Computed values

- zinc-blende GaP (F-43m), at 4 GPa: GW (G0W0@PBE) computed minimum direct band gap 2.870 eV [experimental value: GaP (F-43m) at ambient pressure: smallest direct gap 2.78 eV (298 K, at zone centre)]
- In₂AlSb₃ (P3m1, no. 156): GW (G0W0@PBE) computed minimum direct band gap 0.745 eV
- Pb₂ZrHfO₆ (R3m, no. 160), +1.6% uniaxial strain along [0001]: GW (G0W0@PBE) computed minimum direct band gap 3.784 eV
- LaNbO₄ (I4₁/a, no. 88), +1% biaxial strain in the (001) plane: PBEsol computed minimum direct band gap 4.065 eV [experimental value: LaNbO4 (C2/c): optical gap 4.35 eV (from a fit that allows for excitons, at an unstated temperature, by diffuse reflectance, on a powder)]
- Cs2ZnS2 (Ibam): LDA computed minimum direct band gap 2.838 eV
- InGaP₂ (Pmn2₁, no. 31), -1% uniaxial strain along [100]: GLLB-SC computed minimum direct band gap 1.947 eV [experimental value: unstrained Ga0.5In0.5P (alloy, F-43m): band gap 1.9 eV (298 K, direct, random alloy (disordered Ga/In))]
- Al₂Ga₆Te₃Se₃S₂ (Pm, no. 6), at 4.5 GPa: GLLB-SC computed minimum direct band gap 1.256 eV
- Al₂AsSb (P-4m2, no. 115): HSE06 computed minimum direct band gap 1.426 eV